| compound | space group | theory | heat of formation [eV/atom] | lab value |
|---|---|---|---|---|
| SrCaCdP2 | Cmc21 | HSEsol | -1.05 | - |
| Nb₆O₁₃ | C2/m | GGA-PBEsol | -2.63 | - |
| SrBiO₂Cl | Cmcm | r²SCAN+rVV10 | -2.30 | - |
| LiNbO3-type PbZnO₃ | - | r²SCAN | -1.22 | - |
| AlSe6Br3 | P-1 | r²SCAN+D4 | -0.48 | - |
| Si₅H₆Cl₈ | Cm | r²SCAN+D4 | -0.65 | - |
| CsPb₂RhO₆ | P-31m | r²SCAN+rVV10 | -1.22 | - |
| NiAs-type PtSn | - | rev-vdW-DF2 | -0.56 | formation enthalpy = -0.607 eV per atom (give or take 0.022, at 298 K, by direct calorimetry) |
| Cs₃As₅O₉ | P31m | r²SCAN | -1.54 | - |
| CeFeCoP₂ | I-4m2 | r²SCAN | -0.94 | - |
| Ni₃PdS₄ | P4₂/m | r²SCAN | -0.38 | - |
| Ba₂FeMoO₆ | P6₃mc | r²SCAN | -2.54 | - |
| W3Se4Br4 | P3m1 | r²SCAN+rVV10 | -0.63 | - |
| Li₂MnTeO₆ | P-31c | r²SCAN+U | -1.82 | - |
| Co₃O₂(BO₃) | P2/m | r²SCAN+U | -1.66 | - |
| W₆Ni₁₆Si₇ | Fm-3m | r²SCAN | -0.37 | - |
| RuBr2Cl6 | P-1 | r²SCAN+rVV10 | -0.49 | - |
| Mg₄Ni₂U₂O₁₁ | P4/mmm | r²SCAN+U | -2.83 | - |
| CsYF4 | Cmcm | r²SCAN | -3.95 | - |
| delafossite CuAlO2 | R-3m | r²SCANh | -2.33 | - |
| vacancy-ordered double perovskite Cs₂HfI₆ | - | HSE | -1.42 | - |
| NaLiTl₂Te₄ | I-42m | HSEsol | -0.40 | - |
| NaCo₂O₃(OH) | P2₁/m | r²SCAN | -1.42 | - |
| Au₄Zn | I4/m | GGA-PBE | -0.10 | - |